Calculated properties

When an O self-interstitial in NaI3O8 (P-4) is calculated with r2SCAN with HSE06 band edges, the unpaired electron number in the q = 0 state is 0.00. We ran r2SCAN with HSE06 band edges on interstitial N in MgSnN2 (Pna21) (remark: further charges may be stable) and found that its (3+/2+) level relative to the valence band maximum is 0.11 eV. We ran r2SCAN with HSE06 band edges on a Tb dopant on a Ba site in Ba2Si5N8 (Pmn21) (2a (0, 0.14, 0.37)) (remark: further charges may be stable) and found that its number of unpaired spins in the 0 charge state (4f electrons not counted) is 1. When hole-type charge carriers in tsumoite (BiTe) is calculated with r2SCAN with spin–orbit coupling (remark: The undoped crystal's own electrons and holes change the coefficient by 10 μV/K or more up to 10²⁰ per cm³ at 300 K, up to 10²⁰ at 600 K and up to 10²⁰ at 900 K, and the second set's often at heavier doping and lower temperature too. Those values, of which some even have their sign reversed, hang on the overlap, and on giving electrons and holes the same relaxation time. r2SCAN can close a real gap. HSE06 gives these bands no gap), the largest ratio of power factor to scattering time at 300 K is 5.5 ×10¹⁰ W/(m K² s), the largest ratio of power factor to scattering time at 600 K is 3.9 ×10¹⁰ W/(m K² s) and the largest ratio of power factor to scattering time at 900 K is 2.7 ×10¹⁰ W/(m K² s). When V2WAl (Ama2) is calculated with r²SCAN, the energy above hull (E_hull) is 71 meV/atom. We ran r2SCAN with HSE06 band edges on a Sn dopant on an In site in bixbyite In2O3 (8a (0, 0, 0)) (remark: further charges may be stable; Its formation energy is below zero at every Fermi level, so either the crystal takes up this defect in bulk, or a competing phase that would limit it isn't listed) and found that its (1+/0) level relative to the valence band maximum is 2.57 eV. When MnBiO3 (C2/c) is calculated with r2SCAN0, the unit-cell edge length a is 9.527 Å, the lattice constant b is 5.620 Å, the c-axis length is 9.846 Å and the angle β between lattice vectors a and c is 111.02 degrees. In experiments on it, a = 9.552, b = 5.627, c = 9.878 Å (single crystal, 300 K, single-crystal X-ray diffraction, on the paper's own axes). We ran r²SCAN on RuCo2Cr (P4/mmm) and found that its Weiss temperature is -394 K, its spin wave stiffness D is 3540 meV Å² and its exchange constant A is 45 pJ/m. We ran r2SCAN with HSE06's shift on non-crystalline Ge–Sb–Te–Se (31 at.% Ge, 30 at.% Sb, 14 at.% Te and 25 at.% Se) (remark: a learned potential made the glass; this method failed a lab check: Tauc gap, between like materials) and found that its computed Tauc gap energy ET is 0.372 eV. We ran r²SCAN on HfVGa (Imma) and found that its mean local plus induced spin moment per V atom is 1.36 Bohr magnetons. We ran HSE06 with spin–orbit coupling on mobile electrons in ordered Mg0.2Zn0.8Se (P3m1) and found that its S (900 K, doping 1e+18 cm⁻³) is -389 uV/K, its S (900 K, doping 1e+19 cm⁻³) is -201 uV/K and its S (900 K, doping 1e+20 cm⁻³) is -71 uV/K. We ran r2SCAN with spin–orbit coupling on FeTaHf (I4mm) and found that its orbital contribution to the Hf magnetic moment with spins oriented along the c axis is -0.021 Bohr magnetons, its Hf orbital moment for magnetization along [110] is -0.024 Bohr magnetons and its Ta orbital moment for magnetization along [110] is -0.024 Bohr magnetons. When Ba3As (R-3m) is calculated with r2SCAN+rVV10, the average QTAIM charge of Ba is 0.63 e and the average QTAIM charge of As is -1.87 e. When a La dopant on a Ba site in cubic BaF2 (growth conditions giving the lowest defect formation energy) is calculated with r2SCAN with HSE06 band edges (remark: further charges may be stable), the formation energy for EF in the middle of the band gap is -2.86 eV. When LaY2Bi2 (P4/mbm) is calculated with r2SCAN+rVV10, the average QTAIM charge of La is 0.78 e, the average QTAIM charge of Y is 1.42 e and the average QTAIM charge of Bi is -1.81 e. We ran r²SCAN on Hg2W2O7 (P2/c) and found that its EFG Vzz (Hg) is -57.0 ×10²¹ V/m², its EFG asymmetry parameter η at the Hg site is 0.15, its unsigned quadrupole coupling constant (QCC) of Hg is 534 MHz, its highest nuclear quadrupole resonance frequency of mercury is 268 MHz and its EFG asymmetry parameter η at the W site is 0.43. We ran r2SCAN with spin–orbit coupling on PdMnNb2 (P4/mmm) and found that its magneto-crystalline anisotropy energy density K_MCA is -0.51 MJ/m³ and its magnetic anisotropy ΔE is -0.21 meV per magnetic atom. We ran r²SCAN on W2Ta5 (R-3m) and found that its real dielectric function ε1(633 nm) is 0.54. We ran r2SCAN with spin–orbit coupling on Al2FeMnCr2 (P4mm) and found that its orbital contribution to the Mn magnetic moment with spins oriented along the c axis is 0.009 Bohr magnetons, its orbital contribution to the Fe magnetic moment with spins oriented along the c axis is 0.041 Bohr magnetons, its Mn orbital moment for magnetization along [1 −1 0] is 0.013 Bohr magnetons and its Fe orbital moment for magnetization along [1 −1 0] is 0.044 Bohr magnetons. When UBaRb2Te4 (P2/m) is calculated with r2SCAN+rVV10, the average QTAIM charge of Rb is 0.78 e, the average QTAIM charge of Ba is 1.39 e, the average QTAIM charge of U is 1.83 e and the average QTAIM charge of Te is -1.20 e. When Sc4CoIn3 (P4/mmm) is calculated with r2SCAN with spin–orbit coupling, the magneto-crystalline anisotropy energy density K_MCA is -0.038 MJ/m³ and the magnetic anisotropy ΔE is -0.039 meV per magnetic atom. We ran r²SCAN on CuPtSr (Imma) and found that its EFG Vzz (Pt) is -31.4 ×10²¹ V/m² and its EFG asymmetry parameter η at the Pt site is 0.35. When SnAlCu2Se4 (I-42m) is calculated with r²SCAN, the bulk modulus divided by modulus of rigidity is 6.94, the sound velocity vT (shear mode) is 1.31 km s⁻¹, the average speed of sound is 1.49 km s⁻¹ and the Debye temperature (ΘD) is 154 K. We ran r2SCAN with spin–orbit coupling on Co2FeW (P4/mmm) and found that its orbital contribution to the W magnetic moment with spins oriented along the c axis is -0.003 Bohr magnetons, its μ_orb of W (spins ∥ a) is 0.000 Bohr magnetons, its μ_orb of Fe (spins ∥ a) is 0.047 Bohr magnetons and its μ_orb of Co (spins ∥ a) is -0.001 Bohr magnetons. When Au2KRb3Sb2 (Pm) is calculated with r2SCAN+rVV10, the unsigned quadrupole coupling constant (QCC) of Au is 654 MHz and the highest nuclear quadrupole resonance frequency of gold is 327 MHz. When CsCl-type SmCd (Pm-3m) is calculated with r²SCAN, the formation energy per atom is -0.4 eV/atom. When a Cr dopant on an As site in AuAsO4 (C2/c) (μi fixed by the host's decomposition phases) is calculated with r2SCAN with HSE06 band edges, the defect formation energy of the +1 charge state for EF at the valence band edge is -0.51 eV and the defect formation energy of the 0 charge state for EF at the valence band edge is 0.82 eV. We ran r²SCAN on IrMoSi (Pnma) and found that its critical temperature for antiferromagnetic order is 93 K, its mean-field critical temperature is 163 K, its Weiss temperature is 102 K and its maximum spin-wave velocity is 21 km s⁻¹. When In2O3(100) covered by In(110) is calculated with r2SCAN+rVV10 (remark: this method failed a lab check: work of separation), the W_sep is 1.72 J/m^2. We ran HSE06 with spin–orbit coupling on holes in LiMg2RuH7 (P63/mmc) (remark: The holes are so heavy that they may hop rather than move in bands, which the calculation assumes) and found that its S (600 K, doping 1e+18 cm⁻³) is 852 uV/K, its S (600 K, doping 1e+19 cm⁻³) is 654 uV/K, its S (600 K, doping 1e+20 cm⁻³) is 455 uV/K and its S (600 K, doping 1e+21 cm⁻³) is 258 uV/K. We ran r2SCAN+rVV10 on YCl (R-3m) and found that its Y–Cl nearest-neighbor distance is 2.75 Å. We ran r²SCAN on α-EuB2O4 (T = 300 K) and found that its median phonon MFP for thermal transport is 8.5 nm.